First-principles data

## spinel MnCr2S4 in Fd-3m
r²SCAN+D4 results
average volume per atom: 18.2 Å^3/atom
experiment: volume 18.45 Å³/atom (diffraction)

## 1T-ZrSe2 in P-3m1
r²SCAN+D3 results
remark: without LO-TO splitting
highest phonon wavenumber at q = 0 (without LO–TO splitting): 252 1/cm

## manganese tetraboride in P21/c, No. 14
AM05 results
formation energy per atom: -0.35 eV per atom

## monoclinic ZrO2 in P21/c
r2SCAN results
atomization energy per atom: 7.52 eV per atom
experiment: cohesive energy 7.59 eV per atom (atomization enthalpy at 298 K, from measured heats, thermochemical cycle)

## kalininite (zinc thiochromite)
OFR2 results
single-crystal elastic constant C33: 145 GPa
single-crystal elastic constant C44: 49.0 GPa
single-crystal elastic constant C66: 49.0 GPa

## K2O2 in Cmce
PET-MAD (a learned potential that was trained on r²SCAN), at its own relaxed structure and not DFT's results
average volume per atom: 18.7 Å^3/atom
experiment: volume 19.10 Å³/atom (diffraction)

## NaCl-type ytterbium phosphide
r2SCAN results
atomization energy per atom: 4.17 eV per atom

## rock-salt ytterbium monosulfide
vdW-DF2 results
lattice parameter a: 5.748 Å
experiment: a = 5.695 Å (polycrystal, 300 K, X-ray diffraction)

## Cs2In2(Te4O10)(TeO3)2 in P-1, No. 2, on the r2SCAN structure
HISS results
calculated E_gap: 4.91 eV

## Ag8GeS6 in Pna21, No. 33
r²SCAN0 results
lattice parameter a: 15.208 Å
lattice constant b: 7.511 Å
lattice constant c: 10.641 Å
experiment: a = 15.147, b = 7.47, c = 10.585 Å (298 K, powder XRD, on the paper's own axes)

## InAlP2 in I-42d
PBE0 results
lattice parameter a: 5.681 Å
lattice constant c: 11.316 Å

## SrHI3O9 in P21/c, No. 14
PBE+D3 results
formation energy per atom: -0.92 eV per atom